First-principles data

[PBEsol] HfTaNi6 intermetallic (P-6m2): volume = 12.1 Å³/atom
[SevenNet-l3i5 (machine-learned potential)] CrC (chromium monocarbide) (Fm-3m): volume = 8.6 Å³/atom
[SevenNet-0 (machine-learned potential)] Cs2PtI6 (Fm-3m): volume = 44.8 Å³/atom [measured: volume 40.73 Å³/atom (diffraction)]
[PBEsol] Ti4CN3 (C2/m), +2.25% equibiaxial strain in (001): volume = 9.8 Å³/atom
[PET-OMat-S (machine-learned potential)] scandium indium gallium nitride (Sc2InGa3N6) (Pm), +0.75% equibiaxial strain in (010): volume = 11.1 Å³/atom
[vdW-DF] SnO (stannous oxide) (F-43m): volume = 22.2 Å³/atom [measured: SnO (P4/nmm): volume 18.13 Å³/atom (296 K, diffraction)]
[r²SCAN] barium bismuth tantalum oxide (Ba2BiTaO6) (R-3), -0.8% equibiaxial strain in (0001): volume = 15.7 Å³/atom
[PBEsol] Ba2PCl (R-3m), +1.5% equibiaxial strain in (10-10): volume = 34.6 Å³/atom [measured: unstrained Ba2PCl (R-3m): volume 35.15 Å³/atom (diffraction)]
[r2SCAN+D3(BJ)] Ti2Sn2S5Se3 (Pm): volume = 22.5 Å³/atom
[MACE-MPA-0 (machine-learned potential)] bismuth iron aluminum oxide (Bi2FeAlO6) (R3) (remark: not the ground state): volume = 12.4 Å³/atom
[LDA] RuRhCo2 intermetallic (P3m1), +0.75% equibiaxial strain in (0001): volume = 11.9 Å³/atom
[SevenNet-l3i5 (machine-learned potential)] hafnium tin selenide (HfSn3Se8) (Pmmm) (remark: doubtful: it relaxed to a cell whose proportions differ from the given one's by over 8%): volume = 26.9 Å³/atom